- Al5BN3P3 [Cm, No. 8]: PET-OMat-S (machine-learned potential) volume 14 Å³/atom
- MgZn7O8 [Pm]: PET-OMat-S (machine-learned potential) volume 12 Å³/atom
- beta-quartz GeO2: PBE volume 17 Å³/atom; vs measured: GeO2 (P42/mnm): volume 9.26 Å³/atom (diffraction)
- ordered Si0.5Ge0.5O2 [P2_1/c, No. 14]: MACE-MPA-0 (machine-learned potential) volume 9 Å³/atom
- Hf2Ru2AsP [P-6], -2% biaxial strain in the (0001) plane: SevenNet-0 (machine-learned potential) volume 16 Å³/atom
- AuCuSn8 [C222, No. 21], +2% uniaxial strain along [100]: MACE-MPA-0 (machine-learned potential) volume 26 Å³/atom
- YInAlN3 [Imm2, No. 44]: PBEsol volume 12 Å³/atom
- ordered TiSi0.5Ge0.5 [Pmmm, No. 47], -1.5% biaxial strain in the (001) plane: PET-OMAD-S (machine-learned potential) volume 15 Å³/atom